r2SCAN run on zinc-blende MgSe (F-43m, no. 216) finished: atomic volume = 26.3 Å3/atom
r2SCAN+rVV10 run on Cd₄Se₃S (Pmn2₁, no. 31) finished: atomic volume = 27.5 Å3/atom
r2SCAN+U run on Co₂As₂O₅ (C2/c, no. 15) finished: atomic volume = 13.2 Å3/atom
r2SCAN run on Zr₂Ni₃Ga₅ (Cmc2₁, no. 36) finished: atomic volume = 14.9 Å3/atom
r2SCAN run on Ti4Co4Si7 (I4/mmm) finished: atomic volume = 12.6 Å3/atom
r2SCAN run on SrLa₄H₁₀ (R-3m, no. 166) finished: atomic volume = 15.4 Å3/atom
r2SCAN run on Sc₃GaO₆ (R-3, no. 148) finished: atomic volume = 11.4 Å3/atom
r2SCAN run on Zn₂SnGeP₄ (I-4, no. 82) finished: atomic volume = 21.2 Å3/atom
r2SCAN run on Cr₂Se₃ (P-31c, no. 163) finished: atomic volume = 20.5 Å3/atom [expt.: Cr2Se3 (R-3): volume 19.49 Å³/atom (diffraction)]
r2SCAN run on half-Heusler LiCdSb finished: atomic volume = 24.9 Å3/atom
r2SCAN+rVV10 run on BaZnO₂ (P3₁21, no. 152) finished: atomic volume = 16.6 Å3/atom [expt.: volume 17.00 Å³/atom (diffraction)]
r2SCAN run on Tm3Zr (P63/mmc) finished: atomic volume = 28.2 Å3/atom